Computed values

[r²SCAN] Ga3B3As4Bi2 (#156) (remark: doubtful: the result may have an error that comes from the set-up or the analysis): largest Ga–ligand distance in the first coordination shell = 2.454 Å
[PBEsol] BiCoTi (#216): volume per atom = 17.5 Å³/atom
[vdW-DF-cx] FeRbF6 (#148): largest atomic spin magnetic moment = 2.280 μB
[v2-sregTM] CoIrScGe (#216), with the lattice vectors of ScIrCoSn: total magnetic moment per atom = 0.27 Bohr magnetons per atom
[r²SCAN] CoNiAgCu (Pmm2): density of electronic states g(E) within roughly 0.2 eV on either side of the Fermi level = 0.672 states/eV per atom, mean Fermi speed = 4.032 10⁵ m/s, spin polarization near the Fermi level = -57.71 %, G_VRH = 50.62 GPa, VRH Young's modulus = 136.9 GPa, largest atomic spin magnetic moment = 2.060 μB
[HSE06] PtV (#129) (remark: doubtful: it includes the strain energy of another functional's geometry): E_f = -0.51 eV per atom
[PBEsol] Ca5P8 (#12): hole conductivity effective mass (directional harmonic mean) = 0.551 m0
[LDA] Au2CaSrSi2 (#164) (remark: doubtful: it includes the strain energy of another functional's geometry): E_f = -0.69 eV per atom
[LDA] Co2N (Pnnm): E_f = -0.24 eV per atom
[LDA] Al6Ga2Mn (#190) (remark: doubtful: it includes the strain energy of another functional's geometry): E_f = -0.04 eV per atom
[PBEsol] ZnV2CrN (#123): wavenumber of the lowest-lying optical phonon at the Brillouin zone centre (negative if imaginary) = 105.3 1/cm
[PBEsol] AlPb4Ca5 (#123): density of electronic states g(E) within roughly 0.2 eV on either side of the Fermi level = 0.394 states/eV per atom, G_VRH = 16.86 GPa, VRH Young's modulus = 44.16 GPa, stiffness matrix element C11 = 53.55 GPa, stiffness matrix element C12 = 27.24 GPa, stiffness matrix element C13 = 34.08 GPa
[revTPSS] V3WCN2 (Imm2): density of electronic states g(E) within roughly 0.2 eV on either side of the Fermi level = 0.571 states/eV per atom
[PBEsol] C15 Co2Y, +1.6% (111) biaxial strain, out-of-plane dimension fixed: density of electronic states g(E) within roughly 0.2 eV on either side of the Fermi level = 1.290 states/eV per atom, spin polarization near the Fermi level = -56.63 %, largest atomic spin magnetic moment = 1.130 μB, ⟨σ∥⟩ (tension positive) = 4.079 GPa
[r2SCAN+D3(BJ)] C6H6BIO2 (#2), under 0.5 GPa: volume per atom = 11.2 Å³/atom [expt.: C6H6BIO2 (P-1) at ambient pressure: volume = 12.37 Å³/atom (193 K, diffraction)]
[PET-OMat-S (machine-learned potential)] Fe2La2O3S2 (#139), -2.4% [110] uniaxial strain: E(ε) − E(0) = 4.721 meV/atom, uniaxial normal stress (compression negative) = -3.702 GPa
[r2SCAN+D4] C8H4N2 (#14) (remark: doubtful): hole conductivity effective mass (directional harmonic mean) = 2.287 m0
[HSE06] NbAlSr2O6 (#225), +1.5% (001) biaxial strain: electron band mass = 0.90 m0
[PET-OMat-S (machine-learned potential)] CsNpAgS3 (Cmcm), +2.4% biaxial strain in the (001) plane: E(ε) − E(0) = 6.226 meV/atom, ⟨σ∥⟩ (tension positive) = 1.406 GPa
[r2SCAN+D3(BJ)] bismuthinite (Bi2S3) (Pnma): ρ = 6.824 g/cm^3, average distance from each atom to its closest neighbor = 2.654 Å, a = 11.35 Å, b-axis lattice constant = 3.982 Å, length of lattice vector c = 11.07 Å, d_avg (Bi site to first-shell neighbours) = 2.757 Å [expt.: density = 6.8 g/cm³ (bismuthinite, specific gravity of mineral), a = 11.316, b = 3.971, c = 11.178 Å (diffraction, on the paper's own axes)]
[PBEsol] cubic pyrochlore Ta2Ca2O7: volume per atom = 12.9 Å³/atom [expt.: volume = 12.67 Å³/atom (diffraction)]
[HSE06] WMo3Te2S2Se4 (#6): calculated energy gap = 0.84 eV
[PBEsol] Nb2Ru5Co (Pmmm): volume per atom = 13.8 Å³/atom
[HSE06] Ca2TeF2 (#164), -0.5% (11-20) biaxial strain: a = 4.165 Å, length of lattice vector c = 6.944 Å, ρ = 3.892 g/cm^3, average distance from each atom to its closest neighbor = 2.433 Å, minimum first-shell distance around F = 2.266 Å, largest F–ligand distance in the first coordination shell = 2.541 Å